First-principles data

- CsScCl3 (Pm-3m): GGA-PBEsol average volume per atom 26.1 Å³ per atom [measured: CsScCl3 (P63/mmc): volume 28.28 Å³/atom (diffraction)]
- LuTiSi (P4/nmm), neutral O interstitial, 24-atom cell: r²SCAN DOS near EF (about ±0.4 eV) 0.706 states/eV per atom
- monoclinic GaAlO₃ (P2₁): HSE06@PBE calculated widest gap in the density of states around EF 5.174 eV, calculated HOMO-LUMO gap 5.174 eV [measured: GaAlO3 (alloy, R-3c): band gap 6.45 eV (film, XPS energy-loss onset)]
- Ti₂CS MAX phase, neutral carbon interstitial, 32-atom cell, from the pure elements: GGA-PBEsol ΔEf 3.72 eV
- W2MoS3Se3 (Cm): PET-OMat-S+D3(BJ) (machine-learned potential) bulk elastic modulus 57 GPa
- trigonal InGa₃Se₂S₂ (P3m1), neutral indium monovacancy, 32-atom cell, from the pure elements: MACE-MPA-0+D3(BJ) (machine-learned potential) ΔEf 2.26 eV
- rhombohedral Na₂TaNbO₆ (R3m): GGA-PBEsol (remark: doubtful) harmonic mean of the directional hole effective masses 1.629 m0
- trigonal Ga₃PAs₂ (P3m1), neutral arsenic monovacancy (site 1 of 4), 36-atom cell, from the pure elements: MS2 (remark: doubtful: it includes the strain energy of another functional's geometry) ΔEf 3.53 eV
- trigonal In₆AsSb₅ (P3m1), tin incorporated on the antimony sublattice (site 4 of 5), 6.67% Sn: r²SCAN cell parameter a 4.592 Å, unit-cell edge length c 22.41 Å, ⟨dNN⟩ (dopant site, 4-fold coordination) 2.786 Å, change in average atomic volume -0.075 %
- hexagonal Ba₂AgAuBi₂ (P-6m2), lead incorporated on the gold sublattice, 1 in 4: PET-OMat-S+D3(BJ) (machine-learned potential) substitution energy 1.06 eV
- cubic aluminium phosphide, (110) surface, 7.7 Å film: PET-OMAD-S (machine-learned potential) surface energy γ 1.01 J/m2
- heazlewoodite (nickel subsulphide), (10-11) surface, 8.1 Å film: r²SCAN+rVV10 E_vac − EF 4.71 eV